Calculated properties

Compound; Space group; Case; Functional; Remark; Result; expt.
Cu2FeSnS4; I-42m; -; MACE-MPA-0 (machine-learned potential); not the ground state; atomic volume 20.1 Å3/atom; volume = 19.91 Å³/atom (diffraction)
NaCl-type hafnium monocarbide; -; hafnium-site lithium, 1-in-16 replacement; r²SCAN; -; average DOS within approximately ±0.4 eV of the Fermi level 0.240 states/eV per atom; -
Nb2Li6O7; P-1, #2; oxygen-site phosphorus (site 3 of 4), 3.57% P doping; HSE; -; theoretical HOMO-LUMO gap 0.000 eV; -
ZrHf2Mn2S8; C2, #5; -; PET-OMat-S (machine-learned potential); -; bulk modulus K 55 GPa; -